First-principles data

crystal & symmetry & system & theory & remark & result & measured \\
\hline
GaGe2Sb & I-42d & - & r2SCAN & - & heat of formation 0.0 eV per atom & - \\
ReO3-type ScF3 & - & - & HSE06 & - & theoretical bandgap energy 8.8 eV & - \\
TaTe4 & P4/mcc & uniaxially strained by -0.8% along [001] & r2SCAN & - & lowest optical-branch frequency at the BZ center (negative for an imaginary mode) 53.73 cm-1 & - \\
Ba2Sn3O8 & C2/m & biaxial ε∥ = -0.75%, (001) plane & rigid-ion Morse (force field) & - & atomic volume 16 Å³ per atom & - \\
YCoGa2 & Cmcm & - & r2SCAN & - & electronic DOS in a window of about ±0.2 eV centered on the Fermi energy 0.766 states/eV per atom & - \\
Ca4PTe2Cl & I4/mmm & - & r2SCAN & - & static εr 15 & - \\
CaPbF6 & R-3 & - & SevenNet-0 (machine-learned potential) & doubtful: it relaxed to a cell whose proportions differ from the given one's by over 8% & C44 26.88 GPa; νH 0.126; polycrystalline P-wave velocity 2.981 km s⁻¹; polycrystalline transverse sound velocity 1.950 km s⁻¹; Debye temperature from elastic constants 237.7 K & - \\
BaRhPO6 & P312 & - & optPBE-vdW & - & lowest optical-branch frequency at the BZ center (negative for an imaginary mode) 92.55 cm-1 & - \\
Pb5C4Ge & I-4m2 & biaxial ε∥ = -0.5%, (001) plane & rev-vdW-DF2 & - & electronic DOS in a window of about ±0.2 eV centered on the Fermi energy 0.149 states/eV per atom & - \\
CsHSe & P-1 & - & HSE06 & - & theoretical bandgap energy 3.7 eV & - \\
BaSe3 & P-421m & +1.2% uniaxial strain along [100] & HSE06 & - & theoretical bandgap energy 1.9 eV & unstrained BaSe3 (P-421m): band gap = 1.6 eV (powder, optical absorption edge) \\
Ti3HfIn2 & P4/mmm & - & r2SCAN+SOC & - & heat of formation -0.2 eV per atom & - \\